First-principles data

Calculations on Re_In in indium nitride (1-in-24 replacement) with HSE06 hybrid DFT yield a calculated largest spacing between adjacent energy levels near the Fermi level of 0.623 eV and a largest single-site spin moment (m_max) of 1.473 μ_B. In experiments on undoped InN (wurtzite, P63mc), the band gap is 0.7 eV (298 K, approximate).

Calculations on orthorhombic HfV2MoO10 (Pmn21) with AM05+U yield a calculated largest spacing between adjacent energy levels near the Fermi level of 2.289 eV and a calculated E_LUMO − E_HOMO of 2.289 eV.

With HSE06 hybrid DFT, we obtain for a neutral Zn vacancy (site 1 of 2) in HgZnSe2 (P1) (32-atom cell) (remark: doubtful: the run may have ended in a false, metastable or unconverged electronic or spin state) a calculated largest spacing between adjacent energy levels near the Fermi level of 0.975 eV and a calculated E_LUMO − E_HOMO of 0.000 eV.

Calculations on Bi_Cd in monoclinic ordered CdSnP0.5Sb1.5 (C2) (doped with 8.33% bismuth) with HSE06 hybrid DFT yield a calculated largest spacing between adjacent energy levels near the Fermi level of 0.545 eV and a calculated E_LUMO − E_HOMO of 0.000 eV.

Calculations on Cr_Ga in beta-gallium nitride (doped with 6.25% chromium) with HSE06 hybrid DFT (remark: doubtful: the cells may be in different spin or electronic states, so their differences needn't come from the stated change) yield a calculated largest spacing between adjacent energy levels near the Fermi level of 1.948 eV and a calculated E_LUMO − E_HOMO of 0.916 eV. Measurements on undoped GaN (β, F-43m) find a band gap of 3.23 eV (300 K, direct).

With vdW-DF-cx, we obtain for MgZn6Te7 (R3m) a calculated largest spacing between adjacent energy levels near the Fermi level of 1.183 eV and a calculated E_LUMO − E_HOMO of 1.183 eV.

Calculations on Cs_i[0] in orthorhombic CsKCdSn (Amm2) (supercell of 32 atoms) with HSE06 hybrid DFT yield a calculated largest spacing between adjacent energy levels near the Fermi level of 0.529 eV and a calculated E_LUMO − E_HOMO of 0.000 eV.

With AM05, we obtain for B substituting for Ga (site 1 of 3) in Ga2Al2PAs3 (Cm) (12.5% B) a calculated largest spacing between adjacent energy levels near the Fermi level of 1.226 eV and a calculated E_LUMO − E_HOMO of 1.226 eV.

With DD-r²SCANH, we obtain for Se_I (site 3 of 3) in monoclinic LuSbI6 (C2) (1-in-24 replacement) a calculated largest spacing between adjacent energy levels near the Fermi level of 2.243 eV, a net spin magnetization integrated over the cell of 1 μ_B and a largest single-site spin moment (m_max) of 0.501 μ_B.

Calculations on Hg_B (site 1 of 5) in orthorhombic magnesium heptaboride (Imma) (1-in-28 replacement) with AM05 yield a calculated largest spacing between adjacent energy levels near the Fermi level of 0.676 eV and a calculated E_LUMO − E_HOMO of 0.000 eV. Experimentally, undoped MgB7 (Imma) has a band gap of 1.9 eV (single crystal, UV-vis spectroscopy).

With HSE06 hybrid DFT, we obtain for S_O (2-fold site) in rhombohedral BaFe2B2O7 (R32) (1-in-28 replacement) (remark: not the ground state) a calculated largest spacing between adjacent energy levels near the Fermi level of 2.970 eV, a calculated E_LUMO − E_HOMO of 2.970 eV, a net spin magnetization integrated over the cell of 40 μ_B and a largest single-site spin moment (m_max) of 3.987 μ_B.

With HSE06 hybrid DFT, we obtain for Sb_As in monoclinic Ga2AlPAs2 (Cm) (1-in-10 replacement) a calculated largest spacing between adjacent energy levels near the Fermi level of 1.984 eV and a calculated E_LUMO − E_HOMO of 1.984 eV.